Computed values

compound & space group & case & theory & remark & result & experiment \\
\hline
Ca2LaRuO6 & Pc & - & HSE06 & not the ground state & computed largest spacing between adjacent energy levels near the Fermi level 2.429 eV; computed HOMO-LUMO energy gap ΔE_HL 2.429 eV; largest on-site spin moment 1.865 μB & - \\
TiZrBa₂O₆ & P4mm & substitutional bismuth impurity at the zirconium site, 1 in 4 & HSE06 & doubtful: a hybrid seldom loses a moment, so this one has probably kept a false state from its start & computed largest spacing between adjacent energy levels near the Fermi level 2.053 eV; computed HOMO-LUMO energy gap ΔE_HL 0.000 eV; total magnetic moment per cell 0.000 μB; largest on-site spin moment 0.000 μB & undoped TiZrBa2O6 (alloy, Pm-3m): band gap = 3.3 eV (diffuse reflectance) \\
SnGa₂Mg₃O₈ & Cm & neutral vacancy on the gallium sublattice (site 2 of 2), 28-atom cell & GW (G0W0 from r2SCAN) & - & computed largest spacing between adjacent energy levels near the Fermi level 2.071 eV; computed HOMO-LUMO energy gap ΔE_HL 1.266 eV & - \\
BeSnPAs & Cc & neutral As vacancy, 32-atom cell & HSE06 & - & computed largest spacing between adjacent energy levels near the Fermi level 0.706 eV; computed HOMO-LUMO energy gap ΔE_HL 0.000 eV & - \\